MoSeTe (P6₃mc, No. 186), neutral vacancy on the tellurium sublattice (VTe), 24-atom cell by HSE06@PBE => calculated largest gap near EF 0.745 eV, calculated HOMO-LUMO gap 0.745 eV
Fe₂Ni₃ (Immm, No. 71) by DFT-PBE => calculated energy gap 0.00 eV
beta-Zr₂N₂S, neutral vacancy on the sulfur sublattice (VS), 40-atom cell by B3LYP => calculated largest gap near EF 1.078 eV, calculated HOMO-LUMO gap 0.904 eV; vs expt.: Zr2N2S (P63/mmc): optical gap 2.9 eV (film, nanostructure, 99 nm, ellipsometry)
In2GaSc2AlN6 (Cm) by PET-OMAD-S (machine-learned potential) => bulk modulus B0 152 GPa
Hf3ZrMo8 (R3m), neutral Hf vacancy (next to 3 Hf, 12 Mo and 1 Zr), 36-atom cell, from the pure elements by PET-OMAD-S (machine-learned potential) => formation enthalpy 4.96 eV
MgZnI₄ (P2/m, No. 10) by PET-OMAD-S+D3(BJ) (machine-learned potential) => min. optical phonon freq. at Γ (imag. as negative) 56.89 cm^-1
HfZrN₂ (P-6m2, No. 187), (11-20) surface plane, 9.4 Å film by PET-OMAD-S (machine-learned potential) => E_surf 2.52 J m-2
MgCd₃HgTe₅ (Imm2, No. 44), (100) surface plane, 4.7 Å film by DFT-PBE => CBM depth below vacuum 3.76 eV
Zr₂TiN₃ (I4/mmm, No. 139) by DFT-PBEsol => density of states within about 0.4 eV of the Fermi energy 0.386 states/eV per atom
Si₂CGe (Cm, No. 8) by DFT (LDA) => density of states within about 0.4 eV of the Fermi energy 0.118 states/eV per atom
PdNiSi₂ (P2₁/m, No. 11), (010) surface plane, 6.8 Å film by DFT-PBE => E_surf 1.51 J m-2
Cd₄Zn₂Te₅S (P1, No. 1) by PET-MAD-S 1.6+D3(BJ) (machine-learned potential) => arithmetic mean of the Voigt and Reuss shear moduli 16.90 GPa, Young's modulus (Voigt–Reuss–Hill average) 45.09 GPa, maximum phonon frequency at Γ (simulation cell) 281.2 cm^-1, enthalpy of mixing ΔH_mix from the C2 end members Cd₂ZnTe₃ and Cd₂ZnS₃ 17.71 meV/atom, isotropic Poisson ratio (VRH) 0.334, longitudinal sound velocity vl (polycrystalline) 3.449 km/s
RbKTc₂O₈ (I-4, No. 82) by revPBE => arithmetic mean of the Voigt and Reuss shear moduli 6.17 GPa, Young's modulus (Voigt–Reuss–Hill average) 15.99 GPa, maximum phonon frequency at Γ (simulation cell) 912.5 cm^-1, enthalpy of mixing ΔH_mix from the I41/a end members KTcO₄ and RbTcO₄ 1.656 meV/atom, isotropic Poisson ratio (VRH) 0.295, longitudinal sound velocity vl (polycrystalline) 2.692 km/s
CdZnSe₂ (R3m, No. 160) by HSE06@PBE => calculated min. direct gap 1.516 eV; vs expt.: CdZnSe2 (alloy, F-43m): band gap 2.1 eV (experimental value quoted from Adachi's 2009 compilation)
Al₅P₄As (I-4, No. 82) by DFT-PBE => hole effective mass (harmonic mean over directions) 0.326 m_0, arithmetic mean of the Voigt and Reuss shear moduli 45.33 GPa, Young's modulus (Voigt–Reuss–Hill average) 114.3 GPa, C11 130.8 GPa, C12 49.00 GPa
In2PSb (Pmm2), Te substituting for Sb (site 1 of 4), 25% Te by LDA (VWN) => calculated HOMO-LUMO gap 0.000 eV